Simulation summary

At the DFT-r2SCAN level, CsTlBr2F2 [#123] shows an average volume per atom of 30 Å³/atom.
According to DFT-PBEsol, SrPtSb-type BaPtAs has an average volume per atom of 25 Å³/atom.
According to DFT-HSE06, SrBiO2I [I4mm] has an average volume per atom of 23 Å³/atom. In experiments on SrBiO2I (Cmcm), the volume is 22.80 Å³/atom (diffraction).
According to r²SCAN+rVV10, Mg(ClO2)2 [#12] has an average volume per atom of 14 Å³/atom.
At the DFT-r2SCAN level, ThCoBi [#216] shows an average volume per atom of 24 Å³/atom.
At the r²SCAN+U+rVV10 level, InCrO3 [#148] shows an average volume per atom of 11 Å³/atom.
At the r²SCAN+rVV10 level, Pb2GeS4 [#15] shows an average volume per atom of 28 Å³/atom. Measurements on Pb2GeS4 (P21/c) find a volume of 25.22 Å³/atom (diffraction).
According to r²SCAN+U, Li2FeIO6 [#148] has an average volume per atom of 10 Å³/atom.
According to r²SCAN+rVV10, Al2TeSe4 [#87] has an average volume per atom of 26 Å³/atom.
At the r²SCAN+rVV10 level, yellow-phase RbSnI3 [#62] shows an average volume per atom of 41 Å³/atom. When it is measured, the volume is 41.84 Å³/atom (diffraction).
According to DFT-r2SCAN, KAlTe2 [#15] has an average volume per atom of 36 Å³/atom.
At the r²SCAN+rVV10 level, zircon-type LuPO4 shows an average volume per atom of 11 Å³/atom. In experiments on it, the volume is 11.44 Å³/atom (298 K, diffraction).